Simulation summary

MgAl2 in No. 65, (010) slab, 12.6 Å film / DFT (PBE) / work function Φ: 3.9 eV
NaCl-type SnAs, (110) slab, 8.1 Å film / DFT (PBE) / work function Φ: 4.9 eV
BiSbSeTe2, I at the Te position (site 2 of 4) in a sheet, 1 in 8 / PBE+D3(BJ) (remark: doubtful) / work function Φ: 4.1 eV
SrPtZnGa in No. 160, (11-20) slab, 6.5 Å film / r²SCAN+SOC / work function Φ: 2.9 eV
HfGe2, (001) slab, about 9 Å thick, with Zr for the outermost Hf / DFT-LDA / work function Φ: 4.4 eV
VSnSe4 in No. 10, two-dimensional structure, 2 layers / vdW-DF-cx / work function Φ: 5.5 eV
TiPdSi2 in No. 11, (010) slab, 7.0 Å film / DFT (PBEsol) / work function Φ: 4.5 eV
Mn2CdSi in P4/mmm, (110) surface, 7.7 Å film / DFT (PBEsol) / work function Φ: 4.5 eV
Hf2Te3S3, Se at the S position (next to 2 Hf and 2 Te) in a sheet, 16.7% Se / DFT (PBE) (remark: doubtful) / work function Φ: 4.8 eV
HfTiGe2Si2 in No. 5, (100) slab, 4.3 Å film / DFT-LDA / work function Φ: 4.4 eV
CuS2 in Pa-3, (001) surface, 8.6 Å film / PBE+D3 / work function Φ: 5.1 eV
In, (001) slab, about 12 Å thick, with Fe for the outermost In / DFT (PBEsol) / work function Φ: 3.9 eV
PtNiSi2 in No. 99, (110) slab, 4.6 Å film / DFT (PBE) / work function Φ: 5.0 eV
Pt2Mo-type VNi2 in Immm, (001) surface, 15.0 Å film / r2SCAN meta-GGA / work function Φ: 5.0 eV
Li2ZnSi3 in P3m1, (11-20) surface, 6.1 Å film / DFT (PBE) / work function Φ: 4.4 eV
NbWS2Se2 in No. 8, two-dimensional structure, 1 layer / PBE+D3(BJ) (remark: doubtful) / work function Φ: 5.4 eV
Ti, (10-10) slab, about 13 Å thick, with Nb for the outermost Ti / DFT-LDA / work function Φ: 4.3 eV
AuGa2, (111) slab, about 14 Å thick, with Sn for the outermost Ga / DFT (PBE) (remark: doubtful) / work function Φ: 4.1 eV
fcc Ag, (110) slab, 10.0 Å film / DFT (PBEsol) / work function Φ: 4.3 eV [experiment: work function 4.5 eV (single crystal, (110) face)]
B2 FeAl, (110) slab, 10.1 Å film / DFT-LDA / work function Φ: 4.8 eV
TiVFe2 in No. 123, (110) slab, 8.1 Å film / DFT (PBE) (remark: doubtful) / work function Φ: 4.4 eV
LiNb2O5 in No. 59, (010) slab, 12.1 Å film / DFT (PBE) / work function Φ: 3.4 eV
PdAg3 in No. 58, (100) slab, 5.0 Å film / DFT (PBE) / work function Φ: 4.5 eV
Na3As-type Rb3As, (0001) slab, 21.8 Å film / DFT (PBE) (remark: doubtful) / work function Φ: 2.0 eV
Au3Bi in Pmmn, (100) surface, 11.6 Å film / MS2 / work function Φ: 4.7 eV
TaNbAsP in Imm2, (010) surface, 10.2 Å film / optB88-vdW / work function Φ: 4.5 eV
HfPtSi2 in No. 26, (010) slab, 13.6 Å film / r2SCAN meta-GGA / work function Φ: 3.5 eV
NbTiO4 in No. 119, (100) slab, 5.9 Å film / DFT (PBE) / work function Φ: 3.8 eV
Ca, (110) film, about 14 Å thick / AM05 / work function Φ: 2.7 eV
IrO2 in Pa-3, (110) surface, 5.2 Å film / DFT (PBEsol) (remark: doubtful: the cells may differ in a second way, such as a distortion that only some of them made, so their differences needn't come from the stated change) / work function Φ: 5.5 eV
fcc Ir in Fm-3m, (110) surface, 12.2 Å film / r2SCAN meta-GGA / work function Φ: 5.0 eV [experiment: work function 5.42 eV (single crystal, (110) face, recommended value from a review of measurements)]
Ni2GeSi in No. 11, (010) slab, 6.8 Å film / DFT (PBEsol) / work function Φ: 4.8 eV